Compound, Space group, System, Theory, Remark, Result, experiment
Hf2OsSi2, C2/m, -, PET-OMat-S (machine-learned potential), -, V/N 17 A^3/atom, -
NiAs-type MgSe, -, -, B1WC, -, theoretical electronic band gap 3.5 eV, "MgSe (zinc blende, F-43m): band gap 4.05 eV (300 K)"
BaGe2As2, P4_2mc, +3% shear strain between [001] and [100], r2SCAN meta-GGA, -, theoretical direct band gap 0.644 eV, -
SnS, -, "sheet, on the lattice of SnSe", DFT (PBEsol), -, average nearest-neighbor distance ⟨d_NN⟩ 2.548 angstrom; height difference Δz between the highest and lowest atoms 2.718 angstrom; average of the 5 shortest interatomic distances from the S site 2.921 angstrom, -
C5N4, R3c, at 1 GPa, PBEsol+D3(BJ), -, V/N 12 A^3/atom, -
C8H4Cr2Se8P2, Cmce, -, r2SCAN meta-GGA, doubtful: it includes the strain energy of another functional's geometry, formation energy 0.6 eV atom⁻¹, -
KHgCl3, Pm-3m, -, r2SCAN meta-GGA, -, bulk modulus K 34 GPa, -
Ca4MgZn3Ge4, Imm2, -, DFT (PBEsol), without LO-TO splitting, highest-frequency Γ mode without LO–TO splitting 342 1/cm, -
BaTiSe3, P3m1, +3% shear strain between [0001] and [11-20], optB88-vdW, -, theoretical electronic band gap 0.5 eV, unstrained BaTiSe3 (P31c): band gap 0.2 eV (lowest absorption edge in polarised infrared transmission)
TiSi3O8, P2/m, +0.5% biaxial strain in the (001) plane, DFT (PBEsol), -, theoretical electronic band gap 1.2 eV, -
PtCo2CuRuAl5, Cm, +3% uniaxial strain along [010], r2SCAN meta-GGA, -, maximum first-shell Al–neighbour separation r_max 3.096 angstrom; ⟨ε_⊥⟩ -0.792 %, -
Ti2AlC, R3m, -, SevenNet-l3i5 (machine-learned potential), -, V/N 14 A^3/atom, -